* IrSrNaH6 [P3m1, No. 156]: PBEsol static dielectric constant κ 11
* CuAu-ordered Ga0.5Al0.5N, 12 GPa: r2SCAN average volume per atom 10 Å3/atom
* Zr4Ta4Al3Ga [Amm2]: PET-OMAD-S (machine-learned potential) K0 128 GPa
* ZnPdMg5 [P4/mmm, No. 123]: HSE06 D(E) averaged from about 0.2 eV below to about 0.2 eV above EF 0.311 states/eV per atom
* V2ZnO6 [Amm2, No. 38]: r2SCAN distance from vanadium to the furthest atom in its first coordination sphere 1.842 Å
* AgF2 [P21/c], +0.5% biaxial strain in the (001) plane: PET-OMat-S (machine-learned potential) total energy per atom referenced to zero strain 0.057 meV atom⁻¹, average in-plane stress (tensile positive) 0.115 GPa
* ZnLaAsO [R-3m, No. 166]: PBEsol formation enthalpy -1.9 eV atom⁻¹
* MgLiRbCl4 [I4mm, No. 107]: PBEsol hole effective mass (harmonic mean over directions) 1.213 m0
* Zn4Mg2Se5Te [P3, No. 143]: r2SCAN conduction-band effective mass 0.15 m0
* TiSi2-type TiGe2: HSE06 D(E) averaged from about 0.2 eV below to about 0.2 eV above EF 0.256 states/eV per atom
* CdI2-type HfSe2, -1.6% [11-20] uniaxial strain: r2SCAN+D3(BJ) average volume per atom 25 Å3/atom
* ordered Cd0.8Hg0.2Te [R3m, No. 160]: PET-MAD-S 1.6 (machine-learned potential) elastic stiffness coefficient c44 7.11 GPa, Voigt-Reuss-Hill Poisson ratio ν_VRH 0.390, aggregate compressional wave velocity VP 2.842 km/s, isotropic aggregate VS 1.206 km/s, Debye temperature ΘD from the average sound velocity 123.8 K
* Y2RuTe [R-3m]: SevenNet-0 (machine-learned potential) elastic stiffness coefficient c44 25.76 GPa, Voigt-Reuss-Hill Poisson ratio ν_VRH 0.364, aggregate compressional wave velocity VP 3.522 km/s, isotropic aggregate VS 1.627 km/s, Debye temperature ΘD from the average sound velocity 182.9 K
* YScN2 [P4/nmm, No. 129]: PET-OMAD-S (machine-learned potential) Hill shear modulus 136.4 GPa, Young's modulus (Voigt–Reuss–Hill average) 325.6 GPa, elastic stiffness coefficient c11 358.7 GPa, elastic stiffness coefficient c12 89.30 GPa, elastic stiffness coefficient c13 82.63 GPa, elastic stiffness coefficient c33 366.8 GPa
* kesterite SnZnCu2Se4 [I-4, No. 82]: mBEEF average volume per atom 23 Å3/atom; vs measured: SnZnCu2Se4 (I-42m): volume = 22.93 Å³/atom (diffraction)
* orthorhombic NbKO3, under biaxial strain of +2.4% in the (001) plane: HSE06 calculated energy band gap 3.4 eV
* BaMg2Au2 [I4/mmm]: HSE12s (remark: without LO-TO splitting) maximum zone-center phonon frequency (no LO-TO splitting) 246 1/cm
* MgLi2SiSe4 [I-4, No. 82]: LDA (remark: doubtful) hole effective mass (harmonic mean over directions) 1.020 m0
* SnCa2Se2S [Imm2, No. 44]: rSCAN formation enthalpy -1.7 eV atom⁻¹
* Ag2PtSc [P4/mmm, No. 123], 10 GPa: PET-OMat-S (machine-learned potential) lowest zone-center optical phonon frequency (negative if imaginary) 88.77 1/cm
* InBi2SbTe6 [Cm, No. 8]: vdW-DF3-opt1 (remark: doubtful: the gap is so narrow that the bands may be inverted) hole effective mass (harmonic mean over directions) 0.339 m0
* RbGaH [R-3m], on the lattice of KGaH: WC calculated energy band gap 0.0 eV
* Ba3OTe2 [P-3m1]: LDA calculated energy band gap 1.2 eV
* AlZnIrTi [F-43m, No. 216], -3% strain along the [111] axis, no transverse cell relaxation: HSE06 calculated energy band gap 0.7 eV
* Rh2Y2Sb [Immm, No. 71]: r2SCAN calculated energy band gap 0.0 eV
* ordered CsMg0.5Cd0.5As0.5P0.5 [I212121, No. 24]: HSE06 average volume per atom 31 Å3/atom
* CuNa4KO2Se [P4/mmm, No. 123]: r2SCAN conduction-band effective mass 0.68 m0
* NiLiHf [I4mm, No. 107]: PBEsol average volume per atom 15 Å3/atom
* ordered Rb0.5Na0.5ZnSb [P-3m1, No. 164]: HSE06 formation enthalpy -0.4 eV atom⁻¹
* ordered W0.5Mo0.5S2 [Cm, No. 8]: HSE06+D3(BJ) highest phonon frequency at q = 0 for the cell used in the calculation 486.4 1/cm
* ZrTaSnSe6 [P3m1]: rVV10 elastic stiffness coefficient c33 44.45 GPa, elastic stiffness coefficient c44 10.53 GPa, Voigt-Reuss-Hill Poisson ratio ν_VRH 0.258
* AlGa3PN3 [Pm, No. 6]: r2SCAN E_mix (ref. Ga3AlP4 and Ga3AlN4, both Pm) 193.2 meV atom⁻¹